Within rev-vdW-DF2, PtReSe4 (space group P2/m) is found to have a mean distance from the Re site to its 6 nearest neighbours of 2.524 Å. Within MACE-MPA-0 (machine-learned potential), MgB2H8 (space group P42nm) (+0.5% biaxial strain in the (100) plane) is found to have an energy relative to the unstrained cell of 0.065 meV/atom and a mean in-plane stress, positive in tension of 0.238 GPa. TiNb2CN2 (space group P-3m1) was studied in PET-OMat-S (machine-learned potential), where its shear modulus (Hill average) equals 136.7 GPa, its Young's modulus (Hill average) equals 350.3 GPa, its elastic constant C11 equals 447.0 GPa, its elastic constant C12 equals 163.8 GPa, its elastic constant C13 equals 194.6 GPa and its elastic constant C33 equals 407.2 GPa. Within SevenNet-l3i5 (machine-learned potential), IrNiCu2 (space group P4mm) is found to have a shear modulus (Hill average) of 56.72 GPa, a Young's modulus (Hill average) of 150.9 GPa, an elastic constant C11 of 260.6 GPa, an elastic constant C12 of 85.44 GPa, an elastic constant C13 of 126.4 GPa and an elastic constant C33 of 159.9 GPa. Within SevenNet-l3i5 (machine-learned potential), RuCo2NiSi8 (space group R3m) is found to have a volume of 13.4 Å³ per atom. Zn2LaSbO6 (space group R-3) was studied in HSE06@PBE, where its calculated band gap equals 4.57 eV. PtCo3GeSi3 (space group Pm) (-1.2% isotropic strain within the (001) plane) was studied in DFT-PBE, where its density of states at the Fermi level equals 0.285 states/eV per atom, its energy relative to the unstrained cell equals 3.574 meV/atom and its mean in-plane stress, positive in tension equals -3.791 GPa. Within DFT-PBE, tungsten carbide (space group P63mc) is found to have a density of states within about 0.2 eV of the Fermi level of 0.248 states/eV per atom. Within LAK, PbGeCl2I2 (space group R-3m) (remark: doubtful: it includes the strain energy of another functional's geometry) is found to have a formation energy of -0.85 eV per atom. orthorhombic Sb2Se3 (space group Pnma) was studied in MACE-MPA-0+D3(BJ) (machine-learned potential), where its volume equals 27.4 Å³ per atom. Experiment gives Sb2Se3 (Pnma) a volume of 26.92 Å³/atom (diffraction). Ti (space group Im-3m) was studied in DFT-r2SCAN, where its density of states within about 0.2 eV of the Fermi level equals 2.208 states/eV per atom and its mean Fermi velocity equals 2.963 10⁵ m/s. Pb3SnTi2O9 (space group P4/mmm) was studied in PBEsol0, where its calculated smallest direct gap equals 3.589 eV. Within DFT-PBE, Li3Ni3AgO8 (space group R-3m) (under 5 GPa pressure) is found to have a magnetic moment of 0.12 μB per atom. ordered MoSe1.5Te0.5 (space group P3m1) (uniaxially strained by -1% along [11-20]) was studied in PBE+D3(BJ), where its hole mass (harmonic mean over directions) equals 1.230 m_e, its energy relative to the unstrained cell equals 1.144 meV/atom and its uniaxial stress, positive in tension equals -1.698 GPa. Sn3S2Se4 (space group C2/m) (C2/m site ordering, fraction of unlike pairs = 56%) was studied in PET-OMat-S+D3(BJ) (machine-learned potential), where its volume equals 24.8 Å³ per atom. Within DFT-PBEsol, K3SbO4 (space group I-43m) is found to have an electron effective mass of 0.47 electron masses.